DFT-PBEsol predicts that a neutral vacant tellurium site in a sheet of indium monotelluride (36-atom cell) has an electron affinity χ of 4.58 eV.

r2SCAN-L predicts that a nanosheet of Bi$_{2}$ScSbSe$_{6}$ (Cm) (2 layers) (remark: doubtful) has an electron affinity χ of 5.07 eV.

DFT-HSE06 predicts that a niobium-on-hafnium substitution (site 2 of 3) in a sheet of TiHf$_{3}$S$_{4}$Se$_{4}$ (1 in 9) has an electron affinity χ of 5.26 eV.

DFT-r2SCAN predicts that a sheet of Hf2ZrS3Se3 (P31m) (2 layers) (remark: doubtful) has an electron affinity χ of 5.14 eV.

DFT-HSE06 predicts that orthorhombic SrCuCo2F8(100) (Cmmm, orthorhombic) (10.2 Å slab) has an electron affinity χ of 4.94 eV.

DFT-r2SCAN gives the (010) Hg$_{2}$Cd$_{2}$STe$_{3}$ surface (Cm) (11.2 Å film) an electron affinity χ of 4.45 eV.

HLE17 gives the (100) Al$_{2}$Ga$_{3}$As$_{2}$Sb$_{3}$ surface (I-4m2) (8.4 Å film) (remark: doubtful: the cells may differ in a second way, such as a distortion that only some of them made, so their differences needn't come from the stated change) an electron affinity χ of 4.85 eV.

WC predicts that the (11-20) surface of AgCl (R3m) (6.3 Å film) has an electron affinity χ of 4.43 eV. In the lab, AgCl (Fm-3m) shows an electron affinity of 3 eV.

HSE12 gives a neutral O vacancy (site 2 of 3) in a sheet of As2O3 (20-atom cell) an electron affinity χ of 1.98 eV.

WC gives the (100) face of MgHgTe$_{2}$ (magnesium mercury telluride) (Pmn2$_{1}$) (11.5 Å film) an electron affinity χ of 3.79 eV.

DFT (LDA) gives a nanosheet of MoWSSe$_{3}$ (P2$_{1}$/m) (1 layer) (remark: doubtful) an electron affinity χ of 4.22 eV.

r2SCAN+D3(BJ) predicts that a nanosheet of vanadium(III) oxychloride (Pmmn) (1 layer) has an electron affinity χ of 5.54 eV.

SCAN+rVV10 gives the (001) CoAsTe surface (P2$_{1}$3) (5.9 Å film) an electron affinity χ of 4.58 eV.

HISS+SOC predicts that the (001) LaCa$_{2}$SbO$_{6}$ surface (P2$_{1}$/c) (16.5 Å film) (remark: doubtful: the cells may differ in a second way, such as a distortion that only some of them made, so their differences needn't come from the stated change) has an electron affinity χ of 0.91 eV.

DFT-r2SCAN predicts that I substituting for Br in a sheet of C3NH5Br (1 in 4) (remark: doubtful) has an electron affinity χ of 2.95 eV.

DFT-r2SCAN predicts that the (100) MoCs$_{2}$OF$_{5}$ surface (I4mm) (9.7 Å film) has an electron affinity χ of 3.45 eV.

HSEsol gives a nanosheet of magnesium iodide (P3m1) (2 layers) an electron affinity χ of 2.61 eV.

DFT-r2SCAN predicts that the (100) Al$_{3}$GaInP$_{5}$ surface (Imm2, No. 44) (3.9 Å film) has an electron affinity χ of 3.64 eV.

r2SCAN+D3(BJ) predicts that a sheet of ε-InSe (P-6m2) (1 layer) has an electron affinity χ of 4.20 eV. Experimentally, InSe (layered, R3m) has an electron affinity of 4.45 eV (few layers).

HISS predicts that the (010) face of OsBiSe (osmium bismuth selenide) (P2$_{1}$/c) (12.8 Å film) has an electron affinity χ of 4.42 eV.

DFT-PBEsol gives the (100) surface of Cs2AsF5 (I4mm) (9.9 Å film) an electron affinity χ of 1.72 eV.

DFT-HSE06 predicts that the (100) CsCNSe surface (Pnma) (4.0 Å film) has an electron affinity χ of 1.47 eV.

HSE06+D3 predicts that a sheet of CaSn2O3 (Pnma) (1 layer) has an electron affinity χ of 2.37 eV.

r2SCAN+D3(BJ) gives a nanosheet of Ti$_{2}$Sn$_{3}$Se$_{10}$ (titanium tin selenide) (C2/m) (1 layer) an electron affinity χ of 5.91 eV.

DFT-r2SCAN gives the (100) AuFrI$_{2}$Cl surface (I4/mmm) (4.1 Å film) an electron affinity χ of 4.94 eV.

r2SCAN+rVV10 predicts that the (010) face of Cs$_{6}$AlSb$_{3}$ (cesium aluminum antimonide) (P2$_{1}$/m) (12.9 Å film) has an electron affinity χ of 1.72 eV.

DFT-r2SCAN predicts that the (110) In$_{2}$GeTe surface (I-42d) (4.5 Å film) has an electron affinity χ of 3.68 eV.

DFT-PBEsol predicts that a nanosheet of ZnSnSSe (remark: doubtful) has an electron affinity χ of 3.91 eV.

LDA+U predicts that the (101) face of MnFe$_{2}$F$_{8}$ (manganese iron fluoride) (I-42m) (8.7 Å film) (remark: not the ground state) has an electron affinity χ of 7.32 eV.

HISS+SOC gives a sheet of In2Ga6Se7S an electron affinity χ of 3.60 eV.

HSE06+D3(BJ) gives a nanosheet of PuBr3-type neodymium bromide (1 layer) an electron affinity χ of 4.83 eV.

rMS-RPBEl predicts that the (010) PbCs$_{2}$SbH surface (P2$_{1}$/m) (7.0 Å film) has an electron affinity χ of 1.86 eV.